DFT results

formula & space group & system & functional & remark & result & measured \\
\hline
NiAg$_6$F$_8$ & R$\bar{3}$, rhombohedral & neutral helium interstitial ($\mathrm{He_{i}}$), 30-atom supercell, referenced to the pure elements & OFR2 & doubtful: it includes the strain energy of another functional's geometry & E$_f$ 0.49 eV & - \\
BaMn2Ge2 & I4/mmm & (101) surface, 11.5 Å film & r²SCAN & - & computed electronic band gap 0.00 eV & - \\
MoW$_3$V$_3$ & P$\bar{1}$, triclinic & iron-on-molybdenum substitution ($\mathrm{Fe_{Mo}}$), 1 out of 4 & HISS & - & average DOS within approximately ±0.4 eV of the Fermi level 0.519 states/eV per atom & - \\
GaCoRhFe & F$\bar{4}$3m, cubic & tin-on-gallium substitution ($\mathrm{Sn_{Ga}}$), 1 out of 8 & PBEsol & - & ΔE$_{sub}$ 0.98 eV & - \\
CoLaC & P4$_2$/mmc, tetragonal & neutral carbon vacancy ($\mathrm{V_{C}}$), 24-atom supercell, referenced to the pure elements & HSE06 & doubtful: it includes the strain energy of another functional's geometry & E$_f$ -3.23 eV & - \\
Ni$_2$Co$_2$GeSi$_3$ & Fmm2, orthorhombic & - & HISS & - & magnetic moment per atom 0.26 μ_B/atom & - \\
Ba$_2$GeP$_2$ & P2$_1$/c, monoclinic & - & HSE06 & - & a-axis length 8.606 angstrom; lattice constant b 9.567 angstrom; lattice parameter c 7.529 angstrom & a = 8.553, b = 9.515, c = 7.481 Å (on the paper's own axes) \\
PdMnTe$_2$ & R3m, rhombohedral & freestanding sheet, N = 2 layers & rVV10 & doubtful & WF 4.89 eV & - \\
BaMnAl3 & Pm-3m & La substituting for Ba, 1 in 8 & mBEEF & doubtful & average DOS within approximately ±0.4 eV of the Fermi level 0.348 states/eV per atom & - \\
MgBaAsH & P3m1, trigonal & - & PBEsol & - & average volume per atom 21.4 Å³/atom & - \\
Rb2TeBr4I2 & I4/m & (101) surface, 6.4 Å film & HSE06 & - & ionisation energy 6.58 eV & - \\
CaPtZnAl2 & I4mm & Mg substituting for Zn, 1 in 9 & LDA & - & average DOS within approximately ±0.4 eV of the Fermi level 0.492 states/eV per atom & - \\
Sn$_2$In$_6$AgAu$_7$ & Pmm2, orthorhombic & - & PBEsol & - & average DOS within approximately ±0.4 eV of the Fermi level 0.324 states/eV per atom & - \\
AlGa$_2$Co$_3$ & P4/mmm, tetragonal & (110) surface plane, t$_{film}$ = 6.0 Å & PBEsol & - & E$_{surf}$ 2.00 J/m² & - \\
CuZnNa$_2$F$_6$ & Amm2, orthorhombic & - & PBEsol & - & crystallographic density D$_x$ 4.226 g cm⁻³; mean NN distance 2.076 angstrom; a-axis length 14.85 angstrom; lattice constant b 3.062 angstrom; lattice parameter c 9.988 angstrom; mean separation ⟨d⟩ between copper and its 6 closest neighbors 2.023 angstrom & - \\
InAg$_5$Sr & I$\bar{4}$m2, tetragonal & (100) surface plane, t$_{film}$ = 10.8 Å & BEEF-vdW & - & WF 4.16 eV & - \\
CsCu3O2 & P-3m1 & Pt substituting for Cu, 16.7% Pt & HSE06 & doubtful: a missing or small moment may come from starting with too little spin, or none & computed largest energy gap near the Fermi level 1.492 eV; computed highest occupied to lowest unoccupied eigenvalue gap 0.000 eV & - \\
SnGa$_2$Sc$_5$ & Fmmm, orthorhombic & - & LDA & - & average DOS within approximately ±0.4 eV of the Fermi level 1.141 states/eV per atom & - \\
Al$_5$Cu$_3$Co & I$\bar{4}$m2, tetragonal & (100) surface plane, t$_{film}$ = 8.0 Å & HSE06 & - & computed electronic band gap 0.00 eV & - \\
Al$_2$PtCo$_2$IrTi$_2$ & P$\bar{4}$m2, tetragonal & neutral cobalt-on-aluminum antisite defect ($\mathrm{Co_{Al}}$), 32-atom supercell & r²SCAN & - & average DOS within approximately ±0.4 eV of the Fermi level 0.340 states/eV per atom; spin polarisation near the Fermi level 73.49 %; net μ$_{spin}$ per cell 14 μB; largest on-site spin moment 2.137 μB & - \\
TiRuIrSn & I-4m2 & Al substituting for Sn, 1 in 8 & AM05 & - & average DOS within approximately ±0.4 eV of the Fermi level 0.401 states/eV per atom & - \\
Ga$_2$Sc$_3$N$_5$ & Immm, orthorhombic & (010) surface plane, t$_{film}$ = 4.4 Å & HISS & - & ionisation energy 4.92 eV & - \\
V$_2$W$_2$S$_7$Se & P3m1, trigonal & - & r²SCAN & - & average DOS within approximately ±0.4 eV of the Fermi level 0.145 states/eV per atom; spin polarisation near the Fermi level -48.10 %; largest on-site spin moment 0.941 μB & - \\
TaLaGe & P4/nmm, tetragonal & (100) surface plane, t$_{film}$ = 4.0 Å & r²SCAN+SOC & - & WF 3.08 eV & - \\
chalcopyrite ZnSiAs$_2$ & - & tungsten-on-zinc substitution ($\mathrm{W_{Zn}}$), 1 out of 10 & DD-RSH-CAM & - & computed largest energy gap near the Fermi level 1.185 eV; computed highest occupied to lowest unoccupied eigenvalue gap 1.185 eV & undoped ZnSiAs2 (chalcopyrite, I-42d): band gap 1.7 eV (298 K) \\
AlNiNO & P4/nmm, tetragonal & (101) surface plane, t$_{film}$ = 9.4 Å & LDA & - & average DOS within approximately ±0.2 eV of the Fermi level 0.282 states/eV per atom & - \\
Ir$_5$Ta$_4$ & I4/mmm, tetragonal & - & HSE06 & - & average volume per atom 15.7 Å³/atom & - \\
W$_2$B & I4/mcm, tetragonal & arsenic-on-tungsten substitution ($\mathrm{As_{W}}$), 1 out of 16 & PBEsol & - & average DOS within approximately ±0.4 eV of the Fermi level 0.500 states/eV per atom & - \\
NbTa$_3$TiC$_5$ & Cm, monoclinic & neutral carbon vacancy ($\mathrm{V_{C}}$) (next to 1 Nb and 5 Ta), 30-atom supercell, referenced to the pure elements & r²SCAN & - & E$_f$ 0.66 eV & - \\
Nb$_3$Hf$_2$C$_2$N$_3$ & C2/m, monoclinic & - & r²SCAN & - & ΔE$_f$ -1.24 eV/atom & - \\
AsP$_3$ & Cm, monoclinic & freestanding sheet, N = 2 layers & HSE06+D3(BJ) & - & computed electronic band gap 1.73 eV & - \\
Ga$_3$InSe$_3$S & Pm, monoclinic & freestanding sheet, thickness 1 layer & r²SCAN+D3(BJ) & - & electron band mass 0.22 mₑ & - \\